Computed values

Calculations on a neutral Cu interstitial defect in GaBAs2 (Fmm2) (32-atom supercell) with HSE06 yield a theoretical widest gap near the Fermi level of 0.398 eV and a theoretical gap between filled and empty levels of 0.000 eV.
With BLYP, we obtain for AgBi3Te4 (I4/mmm) a density of states within about 0.4 eV of the Fermi level of 0.503 states/eV per atom.
Calculations on a neutral Te vacancy (site 3 of 3) in Cd8S5Te3 (Cm) (32-atom cell, μi = μi(pure element)) with r2SCAN yield a defect formation energy of 2.26 eV.
With BLYP, we obtain for a Ru substitutional on Al (next to 6 Al and 6 Co) in Co2Al5 (P6_3/mmc) (site fraction 1/20) a density of states within about 0.4 eV of the Fermi level of 0.479 states/eV per atom.
With r2SCAN, we obtain for SrCo6S8 (R-3) a lattice constant a of 8.729 Å and a lattice constant c of 10.78 Å.
With MACE-MPA-0 (machine-learned potential), we obtain for Sc6Cd5Si (Cmmm) a bulk modulus of 64 GPa.
With HSE12, we obtain for a neutral Bi vacancy in BiGaO3 (Cm) (30-atom supercell) a theoretical widest gap near the Fermi level of 2.745 eV, a theoretical gap between filled and empty levels of 1.335 eV, a net spin moment of the cell of 1 μB and a largest spin moment on one atom of 0.250 μB.
Calculations on a neutral Be-on-Li antisite in LiBeAs (P63mc) (72-atom cell, from the pure elements) with PET-OMat-S (machine-learned potential) yield a defect formation energy of 2.39 eV.
With PBEsol+DMFT, we obtain for the (110) surface plane of ScCrO4 (I4_1/amd) (slab thickness = 4.8 Å) a theoretical band gap of 0.00 eV.
With BEEF-vdW, we obtain for the (010) surface plane of Mg2La3Au3Sn (Amm2) (slab thickness = 13.1 Å) a density of states within about 0.2 eV of the Fermi level of 0.851 states/eV per atom.
With MACE-MPA-0 (machine-learned potential), we obtain for HfTi3Zr4O4 (P3m1) a bulk modulus of 185 GPa.
Calculations on the (100) surface plane of SrPtGa3 (Cmcm) (slab thickness = 6.3 Å) with r2SCAN yield a work function of 4.01 eV.
With HSE06, we obtain for the (010) surface plane of Ba3Mg2As4 (C2/m) (slab thickness = 9.1 Å) an ionization potential of 3.07 eV.
Calculations on the (10-11) surface plane of indium(III) telluride (R-3c) (slab thickness = 9.2 Å) with HSE06 (remark: doubtful: this k-mesh is coarse for a metal) yield an electron affinity of 4.84 eV.
With r2SCAN+rVV10, we obtain for an O substitutional on N (next to 1 Al and 3 Ga) in GaAlN2 (R3m) (site fraction 1/16) a substitution energy of -0.50 eV.
With r2SCAN, we obtain for a (100) film of Y4Al2O (about 11 Å thick (on the ordered crystal's own axes), with In for the outermost Y) a work function of 3.51 eV.
Calculations on a neutral Sc-on-In antisite (12-fold site) in ScAuIn5 (P4/mmm) (28-atom cell) with r2SCAN+SOC yield a density of states within about 0.4 eV of the Fermi level of 0.438 states/eV per atom.
Calculations on Nb4Co4SiGe3 (P-43m) with HSE06 yield a theoretical band gap of 1.67 eV.
Calculations on the (11-20) surface of BaAuO2 (P63/mmc) (4.2 Å film) with r2SCAN+D3(BJ) yield a work function of 4.79 eV.
With HSE06, we obtain for a neutral Pd vacancy in Bi2Pd (Fm-3m) (24-atom supercell) a density of states within about 0.4 eV of the Fermi level of 0.351 states/eV per atom.
Calculations on TaIr4Al5 (P4/mmm) with r2SCAN yield a volume of 14.0 Å³ per atom.
Calculations on a two-dimensional (2D) nanosheet of Ge2O3 with HSE06 yield an electron affinity of 1.66 eV.
Calculations on the (100) surface plane of gallium antimonide (I-4m2) (slab thickness = 13.6 Å) with LDA (remark: doubtful: it includes the strain energy of another functional's geometry) yield a surface energy of 0.54 J/m².
Calculations on a two-dimensional (2D) nanosheet of zirconium trisulfide (P2_1/m) (2-layer slab) with HSE06+D3 yield a cleavage energy of 0.26 J/m².
With r2SCAN+D3(BJ), we obtain for Bi2Te (P-3m1) a lattice constant a of 4.465 Å and a lattice constant c of 18.27 Å. In the lab, it shows a = 4.465 Å (powder XRD).
Calculations on Cu substituting for Ni (site 1 of 3) in Ni5AuAgIn5 (Cm) (1 in 15) with PET-OMat-S (machine-learned potential) yield a substitution energy of 0.24 eV.
With r2SCAN+D3(BJ), we obtain for an As substitutional on S (site 4 of 5) in ZrMo3S5Te3 (P3m1) (site fraction 1/20) a substitution energy of 2.40 eV.
Calculations on the (010) surface plane of LuSeO3Cl (Pnma) (slab thickness = 3.4 Å) with PBEsol yield an electron affinity of 2.21 eV.
With optPBE-vdW, we obtain for a neutral As antisite on the Cu site (12-fold site) in CaCu6As2 (P4/mmm) (36-atom cell, μi = μi(pure element)) (remark: doubtful: it includes the strain energy of another functional's geometry) a defect formation energy of -0.02 eV.
With HSE06, we obtain for the (110) surface plane of HfZr2CN2 (I4/mmm) (slab thickness = 9.1 Å) a work function of 2.29 eV.
Calculations on a Zn substitutional on Al (site 4 of 5) in GaAl5P5As (P3m1) (site fraction 1/20) with HSE06 (remark: doubtful) yield a net spin moment of the cell of 0.000 μB and a largest spin moment on one atom of 0.000 μB.
Calculations on the (010) surface plane of Pt5Cu7 (C2/m) (slab thickness = 12.1 Å) with r2SCAN+SOC yield a work function of 4.78 eV.